First-principles data

## Mg2CdZn2S5 (I-4m2)
PBEsol results
remark: without LO-TO splitting
top optical phonon: 389 cm-1

## CsRbLi<sub>2</sub>I<sub>4</sub> (Imm2, No. 44), -2% (100) biaxial strain
r²SCAN results
remark: without LO-TO splitting
top optical phonon: 327 cm-1

## NbMnPt<sub>2</sub> (I4/mmm, No. 139)
PBEsol results
remark: not the ground state; without LO-TO splitting
top optical phonon: 216 cm-1

## MgHfSiO<sub>5</sub> (Cc, No. 9), pressurized to 4 GPa
r²SCAN results
remark: without LO-TO splitting
top optical phonon: 1018 cm-1

## BaNiF6 (R-3m)
PBEsol results
remark: without LO-TO splitting
top optical phonon: 616 cm-1

## ZrPtNi4 (F-43m), at 5 GPa
MACE-MPA-0 (machine-learned potential) results
remark: without LO-TO splitting
top optical phonon: 338 cm-1

## MgLaCu<sub>2</sub>P<sub>2</sub> (P-3m1, No. 164)
N12 results
remark: doubtful: it relaxed to a cell whose proportions differ from the given one's by over 8%; without LO-TO splitting
top optical phonon: 314 cm-1

## zinc-blende HgSe (F-43m), +2% biaxial strain in the (110) plane
PBEsol+D3 results
remark: without LO-TO splitting
top optical phonon: 135 cm-1
observed: unstrained HgSe (F-43m): highest zone-centre phonon 132 cm⁻¹ (far-infrared reflectivity)